Computed values

Calculations on the (100) facet of ordered MgS$_{0.2}$Te$_{0.8}$ [I$\bar{4}$m2] (4.5 Å thin film) with mBEEF (remark: doubtful: it includes the strain energy of another functional's geometry) yield a surface energy of 0.3 J/m2. With DFT-r2SCAN, we obtain for a neutral missing Pt atom (VPt) in Ga$_{8}$PtY$_{2}$ [P4/mmm] (relative to the pure elements, supercell of 44 atoms) a formation energy of 2.8 eV. With DFT-HSE06, we obtain for Nb substituting for Ta in Ta6GaSb [Pm-3] (1 in 24) (remark: doubtful: it includes the strain energy of another functional's geometry) a substitution energy of -0.2 eV. With DFT-PBEsol, we obtain for the neutral H interstitial (H$_{i}$) in Nb$_{2}$MgS$_{4}$ [Pnnm] (relative to the pure elements, supercell of 28 atoms) a formation energy of 0.9 eV. Calculations on a neutral O vacancy (site 2 of 2) in ZnC4H4O4 [C2] (52-atom cell, from the pure elements) with DFT-r2SCAN (remark: doubtful: the cell isn't fully relaxed) yield a formation energy of 4.4 eV. With DFT-PBEsol, we obtain for Ti$_{2}$WSiC$_{4}$ [P3m1] (remark: without LO-TO splitting) a highest zone-center phonon frequency of 787 cm-1. Calculations on V substituting for Cd (site 3 of 4) in Cd4Hg3Te7 [C2] (1 in 8) with r2SCAN+D3(BJ)-ATM yield a substitution energy of 0.9 eV. Calculations on the (10-10) surface of MgZnSSe [P63mc] (10.4 Å film) with DFT-PBEsol yield an electron affinity of 3.9 eV. With SCAN+rVV10, we obtain for Pd on the Cu site (PdCu) in Cu$_{2}$Sc$_{2}$Ba$_{3}$O$_{5}$S$_{2}$ [I4/mmm] (1 out of 4) (remark: doubtful: the moment doesn't fit the electron count, so bands are partly filled on this k-mesh) a net spin moment of the cell of 0.750 μB and a largest spin moment on one atom of 0.235 μB. Calculations on full-Heusler GaCo$_{2}$Fe with DFT-HSE06 yield a density of states within about 0.4 eV of the Fermi level of 0.558 states/eV per atom, a spin polarisation near the Fermi level of -56.09 % and a largest spin moment on one atom of 3.231 μB. Calculations on the (100) surface of La4Sn2O [I4/mmm] (7.2 Å film) with DFT-HSE06 (remark: doubtful: it includes the strain energy of another functional's geometry) yield a surface energy of 0.9 J/m2. Calculations on Os on the Fe site (OsFe) in Ir$_{6}$FeRu [P4/mmm] (1 out of 4) with DFT-PBEsol yield a density of states within about 0.4 eV of the Fermi level of 0.956 states/eV per atom, a spin polarisation near the Fermi level of 2.42 %, a net spin moment of the cell of 1.829 μB and a largest spin moment on one atom of 2.517 μB. Calculations on the (010) facet of orthorhombic GaAgS$_{2}$ (11.9 Å thin film) with r2SCAN+D3(BJ)-ATM yield a calculated smallest direct gap of 2.093 eV. Measurements on GaAgS2 (Pna21) find a band gap of 2.7 eV (nanostructure, 295 K, optical absorption). With DFT-PBEsol, we obtain for Cl on the S site (ClS) (site 2 of 2) in a sheet of ordered InSe$_{0.75}$S$_{0.25}$ (1 out of 4) a work function of 4.1 eV. With TM, we obtain for the (100) surface of PtCuAl4 [C2/m] (20.2 Å film) a work function of 4.2 eV. Calculations on Sb substituting for Hf (site 1 of 2) in Hf2TiVO8 [Pmmm] (1 in 6) with DFT-PBEsol yield a density of states within about 0.4 eV of the Fermi level of 0.300 states/eV per atom, a spin polarisation near the Fermi level of 76.91 %, a net spin moment of the cell of 4 μB and a largest spin moment on one atom of 1.042 μB.